Simulation summary

- NaAuCo2O3 in P212121: PBE+U calculated k-mesh bandgap (can be wider than the actual bandgap, values under 0.1 eV given as 0) 1.84 eV
- β-NaS in P63/mmc, -1.5% biaxial strain in the (11-20) plane: HSE06@PBE calculated energy band gap 2.37 eV
- tungsten monophosphide in I41md, no. 109: PBE mean atomic volume 14.7 Å3/atom [observed: WP (Pnma): volume = 14.39 Å³/atom (diffraction)]
- ScInO3 in R3c, no. 161: PBEsol G_H 70.41 GPa, Hill-averaged Young's modulus 186.3 GPa, stiffness matrix element C11 294.1 GPa, stiffness matrix element C12 153.9 GPa, stiffness matrix element C13 119.1 GPa
- CuMnCl4 in Cmmm: PBEsol electronic DOS in a window of about ±0.2 eV centered on the Fermi energy 0.490 states/eV per atom, spin polarisation near the Fermi level 99.57 %, largest single-site spin moment (m_max) 3.891 μB
- BaSrF2Br2 in R-3m, no. 166, using the BaSrF2Cl2 cell parameters: vdW-DF-C09 calculated minimum direct band gap 3.411 eV
- SiGe in Ama2, no. 40, applied [001]–[010] shear of +3%: MACE-MPA-0 (machine-learned potential) (remark: without LO-TO splitting) ω_max(Γ) 400 cm^-1 [observed: Si0.5Ge0.5 (diamond-type random alloy, Fd-3m): highest zone-centre phonon = 490 cm⁻¹ (film, 300 K, Raman scattering)]
- Ru3Ge in Pm-3m: PBE+rVV10L (remark: doubtful) largest single-site spin moment (m_max) 0.171 μB
- TiMoCN in P3m1, no. 156, uniaxially strained by -1% along [0001]: SevenNet-l3i5 (machine-learned potential) mean atomic volume 10.4 Å3/atom
- GeSi5C6 in P3m1, no. 156: PET-OMAD-S (machine-learned potential) mean atomic volume 10.6 Å3/atom
- caesium lead triiodide in Pm-3m, no. 221: GW (G0W0 from LDA) calculated minimum direct band gap 1.937 eV
- PtIrGe2 in Pmc21, no. 26, (001) biaxial strain, ε = -1.6%: PBEsol electronic DOS in a window of about ±0.2 eV centered on the Fermi energy 0.178 states/eV per atom, strain energy per atom 7.571 meV atom⁻¹, mean in-plane stress σ_∥ (positive = tensile) -4.711 GPa
- BaPbTi2O6 in P4/mmm: MACE-MPA-0 (machine-learned potential) mean atomic volume 12.8 Å3/atom
- plumbous chloride, 2D sheet: PBEsol electron effective mass m* 0.41 m₀
- SrAl2Si2 in P-3m1, no. 164, uniaxially strained by +2% along [0001]: PBE electronic DOS in a window of about ±0.2 eV centered on the Fermi energy 0.120 states/eV per atom, strain energy per atom 2.447 meV atom⁻¹, σ (uniaxial, tension positive) 1.809 GPa
- Hg6ZnS7 in I-4m2, no. 119: MACE-MPA-0 (machine-learned potential) G_H 16.13 GPa, Hill-averaged Young's modulus 43.67 GPa, stiffness matrix element C11 77.21 GPa, stiffness matrix element C12 26.58 GPa, stiffness matrix element C13 44.71 GPa, stiffness matrix element C33 62.74 GPa